Calculated properties

When CrGeO$_2$ [R$\bar{3}$m] is calculated with BEEF-vdW (remark: doubtful: it includes the strain energy of another functional's geometry), the formation energy is -1.48 eV per atom.

We ran HSE06 on Zn$_2$Sn$_2$Ge$_2$P$_2$BiAs [P1] (1:1 superlattice) and found that its volume is 23.4 Å³ per atom.

When MgCdZnHgSe4 [Pmm2] (1 + 1 superlattice) is calculated with r2SCAN, the volume is 26.8 Å³ per atom.

When VMoNi$_4$ [Pmmn] (2:2 superlattice) is calculated with r2SCAN, the mean distance from Mo to its 12 nearest neighbours is 2.546 Å.

When ZrVPt4Ga2 [P-3m1] (2 + 2 superlattice) is calculated with PBEsol, the volume is 16.1 Å³ per atom.

When Mg$_4$ZnHgAs$_4$ [P3m1] (2:2 superlattice) is calculated with EV93, the median energy of the optical transitions is 3.238 eV.

We ran r2SCAN on Ni2Pd2Au [Pmmm] (1 + 1 superlattice) and found that its net magnetic moment is 0.45 μB per atom.

We ran PBEsol on LaRuGe [P4/nmm] and found that its bulk modulus is 80 GPa.

We ran HSE06 on AuIn2 [P63/mmc] and found that its volume is 23.1 Å³ per atom. Experiment gives AuIn2 (Fm-3m) a volume of 22.91 Å³/atom (diffraction).

We ran PBEsol on LaCoPt [Imma] and found that its density of states within about 0.4 eV of the Fermi level is 0.843 states/eV per atom, its spin polarisation near the Fermi level is -17.23 % and its largest spin moment on one atom is 0.590 μB.

We ran rev-vdW-DF2 on Hf$_4$S$_2$Se$_5$Te [P3m1] and found that its density of states within about 0.4 eV of the Fermi level is 0.190 states/eV per atom.

When ErIrGe$_3$ [I4mm] is calculated with r2SCAN, the density of states within about 0.4 eV of the Fermi level is 0.774 states/eV per atom, the spin polarisation near the Fermi level is -65.87 % and the largest spin moment on one atom is 2.504 μB.

We ran PBEsol+SOC on Ti4Fe2IrRh [P4/nmm] (2 + 2 superlattice) and found that its net magnetic moment is 0.17 μB per atom.

We ran HSE03 on MnCuCo₄Sn₂ [P4/mmm] (2/2 superlattice) (remark: doubtful: it relaxed to a cell whose proportions differ from the given one's by over 8%) and found that its density of states within about 0.4 eV of the Fermi level is 0.343 states/eV per atom, its spin polarisation near the Fermi level is -29.13 % and its largest spin moment on one atom is 4.048 μB.

We ran r2SCAN on CoAu$_2$Ni$_2$ [I4mm] and found that its volume is 13.4 Å³ per atom.

When TiIr$_2$ [C2/m] is calculated with r2SCAN, the calculated band gap is 0.00 eV.

We ran optB88-vdW on NiZn$_3$ [I4/mmm] and found that its density of states within about 0.4 eV of the Fermi level is 0.295 states/eV per atom.

When CsMnBr3 [P63/mmc] is calculated with LDA (remark: not the ground state), the volume is 29.6 Å³ per atom. Experimentally, CsMnBr3 (P63/mmc) has a volume of 32.76 Å³/atom (diffraction).

We ran PET-MAD-S 1.6 (machine-learned potential) on Na2Sr2ZnHgBi2 [P-4m2] (1 + 1 superlattice) and found that its formation energy is -0.57 eV per atom.

We ran MACE-MPA-0 (machine-learned potential) on Ta2NiRh [P2/m] (4 + 4 superlattice) and found that its volume is 15.2 Å³ per atom.

When Ti6O [P-31m] is calculated with PBEsol+DMFT, the calculated band gap is 0.00 eV.

When Sc$_2$GaS [P6$_3$/mmc] is calculated with SevenNet-l3i5 (machine-learned potential), the volume is 19.6 Å³ per atom.

We ran LDA on chalcopyrite magnesium silicon arsenide [I$\bar{4}$2d] and found that its calculated band gap is 1.43 eV. Experiment gives it an optical gap of 1.83 eV (at an unstated temperature).

When ZrTiNb$_4$Cd$_2$ [P$\bar{4}$m2] (1:1 superlattice) is calculated with rVV10 (remark: doubtful: it includes the strain energy of another functional's geometry), the formation energy is 0.15 eV per atom.